PBEsol+DMFT predicts that MoSeTe (space group P-3m1) (on the lattice of ZrSeTe) has a computed energy band gap of 0.00 eV. LDA gives In3AlP4 (space group I-42m) (on the lattice of In3AlAs4) a computed smallest direct gap of 0.584 eV. When In3AlP4 (alloy, P63mc) is measured, the band gap is 2.05 eV (nanostructure, 300 K, cathodoluminescence). r2SCAN+SOC gives tetragonal Au<sub>4</sub>HfMgZn<sub>2</sub> (space group #123) a volume of 17.0 Å^3/atom. HSE06 predicts that orthorhombic CoCu<sub>5</sub> (space group #65) (using the PdCu<sub>5</sub> cell parameters) has a computed energy band gap of 0.00 eV. LDA predicts that ZrRhPtAu (space group Pmmm) has a density of electronic states g(E) within roughly 0.2 eV on either side of the Fermi level of 0.123 states/eV per atom. LDA predicts that ScNbO4 (space group C2/m) has a hole effective mass (harmonic mean over directions) of 5.974 m0. OFR2 gives triclinic ordered YAl<sub>0.75</sub>Ga<sub>0.25</sub>O<sub>3</sub> (space group #2) a volume of 10.3 Å^3/atom. PBEsol+D3(BJ)+SOC gives trigonal ordered Al<sub>0.5</sub>Ga<sub>1.5</sub>NAs (space group #156) (at 4 gigapascals) a computed energy band gap of 0.00 eV.